Simulation summary

compound, symmetry, system, theory, atomic volume [Å3/atom], measured
NbP, #187, -, revPBE, 16.2, -
B2 YRh, -, pressure: 4 GPa, PW91, 19.5, YRh (Pm-3m) at ambient pressure: volume 19.77 Å³/atom (diffraction)
14H-SiC, P3m1, at 7.5 GPa, Vashishta (force field), 10.0, SiC (P3m1) at ambient pressure: volume 10.35 Å³/atom (diffraction)
Ca2FeVO6, #123, -, SevenNet-0 (machine-learned potential), 11.5, -
ordered Ge0.875Si0.125, #156, +2% equibiaxial strain in (0001), Tersoff (force field), 23.0, -
YB6, Pm-3m, +0.75% biaxial strain in the (111) plane, CHGNet 0.3.0 (machine-learned potential), 9.8, -
CaPd5, #191, -, DFT-PBE, 18.4, volume 16.15 Å³/atom (diffraction)
W2MoSi6, #21, -1.2% equibiaxial strain in (010), DFT (LDA), 12.9, -
SbSCl, #62, -, r2SCAN+D3(BJ), 25.2, -
Ga2AlAs2Sb, #156, -, PBE+D3(BJ), 24.9, -
ordered CdS0.6Se0.4, #8, -3% equibiaxial strain in (001), PET-OMAD-S (machine-learned potential), 25.4, -
ordered Sn0.25Si0.75O2, #65, -, PET-OMat-S (machine-learned potential), 9.1, -
PbMgS2, #156, -, PBE+U, 28.8, -
Pb2AlTaO6, #123, +0.5% equibiaxial strain in (001), DFT-r2SCAN, 12.3, -
Ca6AuAl, C2/m, -, PET-OMAD-S (machine-learned potential), 32.1, -
zinc-blende SiGe, F-43m, +1.2% biaxial strain in the (110) plane, GFN1-xTB (tight binding), 23.5, -